Calculated properties

We ran r2SCAN on manganese aluminum silicide (Mn2AlSi) (space group Pmmm, No. 47) and found that its unscreened plasma frequency is 3.66 eV, its Fermi-surface rms average of vF is 4.18 ×10⁵ m/s, its ρ0 × λ is 17.4 ×10⁻¹⁶ Ω m², its lowest plasma frequency ωp is 2.43 eV, its Drude plasma energy (maximum over directions) is 4.46 eV and its product of bulk resistivity and mean free path (ρ0λ) along the optimal axis is 12.2 ×10⁻¹⁶ Ω m².
We ran r2SCAN on MgIr4B4 (space group P42/n) and found that its unscreened plasma frequency is 3.01 eV, its Fermi-surface rms average of vF is 3.01 ×10⁵ m/s, its ρ0 × λ is 18.0 ×10⁻¹⁶ Ω m², its lowest plasma frequency ωp is 2.06 eV, its Drude plasma energy (maximum over directions) is 4.32 eV and its product of bulk resistivity and mean free path (ρ0λ) along the optimal axis is 8.90 ×10⁻¹⁶ Ω m².
We ran r2SCAN on intermetallic CrNiIr6 (space group P4/mmm, No. 123) and found that its unscreened plasma frequency is 6.45 eV, its Fermi-surface rms average of vF is 5.20 ×10⁵ m/s, its ρ0 × λ is 6.68 ×10⁻¹⁶ Ω m², its lowest plasma frequency ωp is 6.13 eV, its Drude plasma energy (maximum over directions) is 6.61 eV and its product of bulk resistivity and mean free path (ρ0λ) along the optimal axis is 6.48 ×10⁻¹⁶ Ω m².
We ran r2SCAN on vanadium molybdenum germanide (VMo2Ge) (space group P4_2/mmc, No. 131) and found that its unscreened plasma frequency is 3.86 eV, its Fermi-surface rms average of vF is 4.09 ×10⁵ m/s, its ρ0 × λ is 14.8 ×10⁻¹⁶ Ω m², its lowest plasma frequency ωp is 3.71 eV, its Drude plasma energy (maximum over directions) is 4.14 eV and its product of bulk resistivity and mean free path (ρ0λ) along the optimal axis is 12.0 ×10⁻¹⁶ Ω m².
We ran r2SCAN on intermetallic ScMg3Pt4 (space group Pmma, No. 51) and found that its unscreened plasma frequency is 5.92 eV, its Fermi-surface rms average of vF is 8.48 ×10⁵ m/s, its ρ0 × λ is 12.5 ×10⁻¹⁶ Ω m², its lowest plasma frequency ωp is 5.11 eV, its Drude plasma energy (maximum over directions) is 6.38 eV and its product of bulk resistivity and mean free path (ρ0λ) along the optimal axis is 10.9 ×10⁻¹⁶ Ω m².
When intermetallic VCo2Ni5 (space group Fmm2, No. 42) is calculated with r2SCAN, the unscreened plasma frequency is 2.99 eV, the Fermi-surface rms average of vF is 1.91 ×10⁵ m/s, the ρ0 × λ is 13.1 ×10⁻¹⁶ Ω m², the lowest plasma frequency ωp is 2.81 eV, the Drude plasma energy (maximum over directions) is 3.22 eV and the product of bulk resistivity and mean free path (ρ0λ) along the optimal axis is 11.7 ×10⁻¹⁶ Ω m².
We ran r2SCAN on intermetallic RhAu5 (space group Amm2, No. 38) and found that its unscreened plasma frequency is 5.05 eV, its Fermi-surface rms average of vF is 6.08 ×10⁵ m/s, its ρ0 × λ is 12.7 ×10⁻¹⁶ Ω m², its lowest plasma frequency ωp is 4.16 eV, its Drude plasma energy (maximum over directions) is 5.94 eV and its product of bulk resistivity and mean free path (ρ0λ) along the optimal axis is 9.21 ×10⁻¹⁶ Ω m².
When intermetallic NiZn3 (space group P6_3/mmc, No. 194) is calculated with r2SCAN, the unscreened plasma frequency is 7.29 eV, the Fermi-surface rms average of vF is 8.22 ×10⁵ m/s, the ρ0 × λ is 8.08 ×10⁻¹⁶ Ω m², the lowest plasma frequency ωp is 6.81 eV, the Drude plasma energy (maximum over directions) is 8.17 eV and the product of bulk resistivity and mean free path (ρ0λ) along the optimal axis is 6.81 ×10⁻¹⁶ Ω m².
When intermetallic Hf2Al3 (space group Fdd2, No. 43) is calculated with r2SCAN, the unscreened plasma frequency is 3.42 eV, the Fermi-surface rms average of vF is 4.20 ×10⁵ m/s, the ρ0 × λ is 18.7 ×10⁻¹⁶ Ω m², the lowest plasma frequency ωp is 2.78 eV, the Drude plasma energy (maximum over directions) is 4.13 eV and the product of bulk resistivity and mean free path (ρ0λ) along the optimal axis is 13.7 ×10⁻¹⁶ Ω m².
We ran r2SCAN on intermetallic MnRh (space group Pm-3m, No. 221) and found that its unscreened plasma frequency is 3.88 eV, its Fermi-surface rms average of vF is 3.07 ×10⁵ m/s and its ρ0 × λ is 11.3 ×10⁻¹⁶ Ω m².
We ran r2SCAN on intermetallic La3NiGa3 (space group C2/m, No. 12) and found that its unscreened plasma frequency is 2.16 eV, its Fermi-surface rms average of vF is 2.39 ×10⁵ m/s, its ρ0 × λ is 27.5 ×10⁻¹⁶ Ω m², its lowest plasma frequency ωp is 1.93 eV, its Drude plasma energy (maximum over directions) is 2.28 eV and its product of bulk resistivity and mean free path (ρ0λ) along the optimal axis is 24.6 ×10⁻¹⁶ Ω m².
When Ca2SnN (space group Cmcm) is calculated with r2SCAN, the unscreened plasma frequency is 4.12 eV, the Fermi-surface rms average of vF is 9.00 ×10⁵ m/s, the ρ0 × λ is 29.6 ×10⁻¹⁶ Ω m², the lowest plasma frequency ωp is 0.38 eV, the Drude plasma energy (maximum over directions) is 6.49 eV and the product of bulk resistivity and mean free path (ρ0λ) along the optimal axis is 13.1 ×10⁻¹⁶ Ω m².
When BaPtZn2Ge (space group I4mm) is calculated with r2SCAN, the unscreened plasma frequency is 4.39 eV, the Fermi-surface rms average of vF is 6.45 ×10⁵ m/s, the ρ0 × λ is 18.6 ×10⁻¹⁶ Ω m², the lowest plasma frequency ωp is 4.04 eV, the Drude plasma energy (maximum over directions) is 5.03 eV and the product of bulk resistivity and mean free path (ρ0λ) along the optimal axis is 18.6 ×10⁻¹⁶ Ω m².
When ordered W0.5Mo0.5Ni3 (space group Pmm2, No. 25) is calculated with r2SCAN, the unscreened plasma frequency is 3.77 eV, the Fermi-surface rms average of vF is 3.05 ×10⁵ m/s, the ρ0 × λ is 11.5 ×10⁻¹⁶ Ω m², the lowest plasma frequency ωp is 2.53 eV, the Drude plasma energy (maximum over directions) is 5.41 eV and the product of bulk resistivity and mean free path (ρ0λ) along the optimal axis is 5.61 ×10⁻¹⁶ Ω m².
We ran r2SCAN on hafnium zirconium phosphide (Hf3Zr4P8) (space group C2/m, No. 12) and found that its unscreened plasma frequency is 4.88 eV, its Fermi-surface rms average of vF is 6.93 ×10⁵ m/s, its ρ0 × λ is 15.1 ×10⁻¹⁶ Ω m², its lowest plasma frequency ωp is 4.86 eV, its Drude plasma energy (maximum over directions) is 4.91 eV and its product of bulk resistivity and mean free path (ρ0λ) along the optimal axis is 15.0 ×10⁻¹⁶ Ω m².
When barium tantalum niobium oxide (Ba2TaNb4O9) (space group P4/mmm, No. 123) is calculated with r2SCAN, the unscreened plasma frequency is 3.06 eV, the Fermi-surface rms average of vF is 5.92 ×10⁵ m/s, the ρ0 × λ is 31.5 ×10⁻¹⁶ Ω m², the lowest plasma frequency ωp is 0.87 eV, the Drude plasma energy (maximum over directions) is 3.69 eV and the product of bulk resistivity and mean free path (ρ0λ) along the optimal axis is 21.7 ×10⁻¹⁶ Ω m².
We ran r2SCAN on intermetallic Ba2Pd2Ga3 (space group C2/m, No. 12) and found that its unscreened plasma frequency is 3.49 eV, its Fermi-surface rms average of vF is 4.60 ×10⁵ m/s, its ρ0 × λ is 20.5 ×10⁻¹⁶ Ω m², its lowest plasma frequency ωp is 2.95 eV, its Drude plasma energy (maximum over directions) is 4.30 eV and its product of bulk resistivity and mean free path (ρ0λ) along the optimal axis is 15.0 ×10⁻¹⁶ Ω m².
We ran r2SCAN on molybdenum aluminum boride (Mo2AlB2) (space group P4/mbm, No. 127) and found that its unscreened plasma frequency is 4.49 eV, its Fermi-surface rms average of vF is 4.31 ×10⁵ m/s, its ρ0 × λ is 11.7 ×10⁻¹⁶ Ω m², its lowest plasma frequency ωp is 3.78 eV, its Drude plasma energy (maximum over directions) is 5.64 eV and its product of bulk resistivity and mean free path (ρ0λ) along the optimal axis is 8.01 ×10⁻¹⁶ Ω m².
We ran r2SCAN on lanthanum rhodium indium germanide (La2Rh4InGe3) (space group P-4m2, No. 115) and found that its unscreened plasma frequency is 3.77 eV, its Fermi-surface rms average of vF is 4.03 ×10⁵ m/s, its ρ0 × λ is 15.2 ×10⁻¹⁶ Ω m², its lowest plasma frequency ωp is 2.60 eV, its Drude plasma energy (maximum over directions) is 4.23 eV and its product of bulk resistivity and mean free path (ρ0λ) along the optimal axis is 12.2 ×10⁻¹⁶ Ω m².
We ran r2SCAN on intermetallic Lu2Co2Pb (space group Cmmm, No. 65) and found that its unscreened plasma frequency is 3.47 eV, its Fermi-surface rms average of vF is 6.09 ×10⁵ m/s, its ρ0 × λ is 26.0 ×10⁻¹⁶ Ω m², its lowest plasma frequency ωp is 1.71 eV, its Drude plasma energy (maximum over directions) is 4.70 eV and its product of bulk resistivity and mean free path (ρ0λ) along the optimal axis is 14.9 ×10⁻¹⁶ Ω m².
We ran r2SCAN on intermetallic Sc3Co (space group Cmcm, No. 63) and found that its unscreened plasma frequency is 1.72 eV, its Fermi-surface rms average of vF is 1.78 ×10⁵ m/s, its ρ0 × λ is 33.4 ×10⁻¹⁶ Ω m², its lowest plasma frequency ωp is 1.39 eV, its Drude plasma energy (maximum over directions) is 1.99 eV and its product of bulk resistivity and mean free path (ρ0λ) along the optimal axis is 26.6 ×10⁻¹⁶ Ω m².
We ran r2SCAN on intermetallic Ca3Ga2Sn4 (space group C2/m, No. 12) and found that its unscreened plasma frequency is 3.14 eV, its Fermi-surface rms average of vF is 5.31 ×10⁵ m/s, its ρ0 × λ is 27.8 ×10⁻¹⁶ Ω m², its lowest plasma frequency ωp is 2.28 eV, its Drude plasma energy (maximum over directions) is 3.97 eV and its product of bulk resistivity and mean free path (ρ0λ) along the optimal axis is 18.0 ×10⁻¹⁶ Ω m².
We ran r2SCAN on Sr2CuSi3 (space group Fmmm) and found that its unscreened plasma frequency is 1.68 eV, its Fermi-surface rms average of vF is 4.46 ×10⁵ m/s, its ρ0 × λ is 78.7 ×10⁻¹⁶ Ω m², its lowest plasma frequency ωp is 1.24 eV, its Drude plasma energy (maximum over directions) is 1.94 eV and its product of bulk resistivity and mean free path (ρ0λ) along the optimal axis is 61.0 ×10⁻¹⁶ Ω m².
When calcium rhodium tin germanide (Ca2RhSnGe) (space group C2/m, No. 12) is calculated with r2SCAN, the unscreened plasma frequency is 2.89 eV, the Fermi-surface rms average of vF is 4.44 ×10⁵ m/s, the ρ0 × λ is 28.0 ×10⁻¹⁶ Ω m², the lowest plasma frequency ωp is 1.75 eV, the Drude plasma energy (maximum over directions) is 4.10 eV and the product of bulk resistivity and mean free path (ρ0λ) along the optimal axis is 14.8 ×10⁻¹⁶ Ω m².
When HoMo6S8 (space group R-3) is calculated with r2SCAN, the unscreened plasma frequency is 1.49 eV, the Fermi-surface rms average of vF is 2.07 ×10⁵ m/s, the ρ0 × λ is 47.0 ×10⁻¹⁶ Ω m², the lowest plasma frequency ωp is 1.03 eV, the Drude plasma energy (maximum over directions) is 2.13 eV and the product of bulk resistivity and mean free path (ρ0λ) along the optimal axis is 22.9 ×10⁻¹⁶ Ω m².
We ran r2SCAN on fcc scandium(III) hydride and found that its unscreened plasma frequency is 2.65 eV, its Fermi-surface rms average of vF is 2.93 ×10⁵ m/s and its ρ0 × λ is 27.1 ×10⁻¹⁶ Ω m².
When CaMg9Au2 (space group I41/amd) is calculated with r2SCAN, the unscreened plasma frequency is 3.77 eV, the Fermi-surface rms average of vF is 5.13 ×10⁵ m/s, the ρ0 × λ is 19.5 ×10⁻¹⁶ Ω m², the lowest plasma frequency ωp is 2.92 eV, the Drude plasma energy (maximum over directions) is 4.12 eV and the product of bulk resistivity and mean free path (ρ0λ) along the optimal axis is 16.7 ×10⁻¹⁶ Ω m².
When fluorite-type lanthanum dihydride is calculated with r2SCAN, the unscreened plasma frequency is 3.97 eV, the Fermi-surface rms average of vF is 5.47 ×10⁵ m/s and the ρ0 × λ is 17.3 ×10⁻¹⁶ Ω m². In the lab, LaH2 (Fm-3m) shows a plasma energy of 3.88 eV (film, ellipsometry).
When Ag5BiSe6 (space group C2/m) is calculated with r2SCAN, the unscreened plasma frequency is 3.06 eV, the Fermi-surface rms average of vF is 4.40 ×10⁵ m/s, the ρ0 × λ is 24.7 ×10⁻¹⁶ Ω m², the lowest plasma frequency ωp is 1.72 eV, the Drude plasma energy (maximum over directions) is 3.61 eV and the product of bulk resistivity and mean free path (ρ0λ) along the optimal axis is 18.5 ×10⁻¹⁶ Ω m².
When Y3Mg3PdAu2 (space group P-62m) is calculated with r2SCAN, the unscreened plasma frequency is 3.79 eV, the Fermi-surface rms average of vF is 4.00 ×10⁵ m/s, the ρ0 × λ is 15.3 ×10⁻¹⁶ Ω m², the lowest plasma frequency ωp is 3.10 eV, the Drude plasma energy (maximum over directions) is 4.89 eV and the product of bulk resistivity and mean free path (ρ0λ) along the optimal axis is 8.99 ×10⁻¹⁶ Ω m².
We ran r2SCAN on LaNi5P2 (space group Immm) and found that its unscreened plasma frequency is 2.86 eV, its Fermi-surface rms average of vF is 2.48 ×10⁵ m/s, its ρ0 × λ is 16.6 ×10⁻¹⁶ Ω m², its lowest plasma frequency ωp is 2.51 eV, its Drude plasma energy (maximum over directions) is 3.19 eV and its product of bulk resistivity and mean free path (ρ0λ) along the optimal axis is 13.8 ×10⁻¹⁶ Ω m².
We ran r2SCAN on intermetallic NiPdZnGa (space group F-43m, No. 216) and found that its unscreened plasma frequency is 7.37 eV, its Fermi-surface rms average of vF is 7.89 ×10⁵ m/s and its ρ0 × λ is 7.30 ×10⁻¹⁶ Ω m².